At the HISS level, WAu5 [P2/m] shows a calculated E_gap of 0.0 eV.

According to HISS, Ru₃WO₈ [Immm] (remark: doubtful) has a calculated E_gap of 1.2 eV.

At the DFT-HSE06 level, RhCu₂In [Cmmm] shows a calculated E_gap of 0.0 eV.

According to DD-r²SCANH, half-Heusler lithium zinc arsenide [F4̄3m] has a calculated E_gap of 1.6 eV. When LiZnAs (F-43m) is measured, the band gap is 1.51 eV.

At the DFT-PBEsol level, ordered In₀.₄Ga₀.₄Al₀.₂P [I4̄m2] (with the lattice vectors of In₂Ga₂AlAs₅) shows a calculated E_gap of 0.6 eV.

According to DFT-r2SCAN, Y₃GeTe₂ [P3̄m1] has a calculated E_gap of 0.0 eV.

According to HISS+SOC, Sc₂Cu₃Zn [P3̄m1] has a calculated E_gap of 0.0 eV.

At the DFT-HSE06 level, MgZnGeO₄ [Cmc2₁] shows a calculated E_gap of 4.1 eV.

According to r²SCAN+D3(BJ), Zr2SSe2Te [P3m1] (on the lattice of Sn2SSe2Te) (remark: doubtful: the gap is so narrow that the bands may be crossed or inverted) has a calculated E_gap of 0.1 eV.

According to mBJ, C40 chromium disilicide (-3.6% [0001] uniaxial strain) has a calculated E_gap of 0.5 eV. When unstrained CrSi2 (hexagonal C40, P6222) is measured, the band gap is 0.4 eV (quoted from earlier experiments).

According to LC-ωPBE, CdSiSb2 [I-42d] has a calculated E_gap of 5.1 eV.

According to mBEEF, cubic cadmium peroxide [Pa3̄] ((110)-plane biaxial strain: -3.6%) has a calculated E_gap of 2.1 eV.

At the DFT (LDA) level, Al₇NP₆ [I4̄m2] shows a calculated E_gap of 1.4 eV.

At the DD-r²SCANH+SOC level, CsCdTlF₄ [I4mm] (with the lattice vectors of CsMgTlF₄) shows a calculated E_gap of 6.2 eV.

According to RS-DDH, K₄SeSO₆ [P3m1] has a calculated E_gap of 7.8 eV.

According to DFT-HSE06, ScPdCoGa [F4̄3m] (remark: not the ground state) has a calculated E_gap of 0.0 eV.

According to HISS+SOC, PdAu₂Sn₄ [R3̄m] (+3% axial strain along [0001] at fixed cross-section) has a calculated E_gap of 0.0 eV.

According to B3LYP, LaAuO [P4/nmm] has a calculated E_gap of 1.0 eV.

At the WC level, AuCu3-type YPd₃ shows a calculated E_gap of 0.0 eV. When it is measured, the band gap is 0 eV (a metal, no gap).

According to HISS, MnCo4Ga3 [R-3m] (-2.4% biaxial strain in the (0001) plane) has a calculated E_gap of 0.0 eV.

At the DD-r²SCANH level, SbInS₃ [R3c] shows a calculated E_gap of 2.0 eV.

At the DFT-r2SCAN level, α′-Ag3In [Pm-3m] (+2.25% shear strain between [001] and [110]) shows a calculated E_gap of 0.0 eV.

According to DFT (LDA), RbCdSbF₆ [P312] has a calculated E_gap of 3.7 eV.

According to GFN1-xTB (tight binding), hexagonal boron nitride (at 4 gigapascals) has a calculated E_gap of 4.0 eV. Measurements on BN (hexagonal, P63/mmc) at ambient pressure find a band gap of 6.0 eV (direct).